We ran GFN1-xTB (tight binding) on Bi6Te5Se (space group P3m1) (-3% biaxial strain in the (0001) plane, other dimensions held) and found that its elastic strain energy is 28.89 meV atom⁻¹ and its half-trace of the in-plane stress tensor (compression negative) is -5.512 GPa. When elpasolite AlH₆LiNa₂ (uniaxial strain ε = +1% along [110]) is calculated with r²SCAN, the conduction-band effective mass is 0.53 m0. We ran GLLB-SC on an ultrathin sheet of Bi₂GeTe₄ (ΔL/L0 = +1.6% along the in-plane direction orthogonal to a shortest lattice vector, other dimensions clamped) and found that its conduction-band effective mass is 0.13 m0. We ran GGA-PBEsol on Ti2Ta2Co5Ni (space group P4mm) (+2% uniaxial strain along [001]) and found that its density of states within about 0.2 eV of the Fermi energy is 1.157 states/eV per atom, its spin polarization near the Fermi level is -4.12 %, its largest single-site spin moment (m_max) is 1.035 Bohr magnetons, its elastic strain energy is 2.890 meV atom⁻¹ and its uniaxial stress (tension positive) is 3.254 GPa. We ran r²SCAN on TaNbN2 (space group Pm) (+2% uniaxial strain along [100]) and found that its longest Nb–neighbour distance in the first coordination sphere is 2.202 Å and its strain averaged over the two transverse directions is -0.484 %. Measurements on Ni0.5Pt0.5 (alloy, Fm-3m) find an ordered moment of 0.28 μB (for Ni, magnetic diffuse neutron scattering). We ran GGA-PBEsol on NiPt (space group P6̄m2) and found that its density of states within about 0.2 eV of the Fermi energy is 1.721 states/eV per atom, its spin polarization near the Fermi level is -73.88 %, its largest single-site spin moment (m_max) is 0.777 Bohr magnetons, its Drude ħω_p (rms average over x, y and z) is 6.233 eV, its in-plane Drude plasma frequency is 6.755 eV and its Drude plasma frequency for light polarized along c is 5.030 eV. When zirconia (space group Fm3̄m) (same cell size and shape as CeO₂) is calculated with GGA-PBEsol, the average nearest-neighbor distance ⟨dNN⟩ is 2.337 Å and the avg. NN distance at the Zr site (8 neighbors) is 2.337 Å. When BaCaZr2O6 (space group P4/mmm) (at 2 GPa) is calculated with PET-OMat-S (machine-learned potential), the volume is 14 Å^3/atom.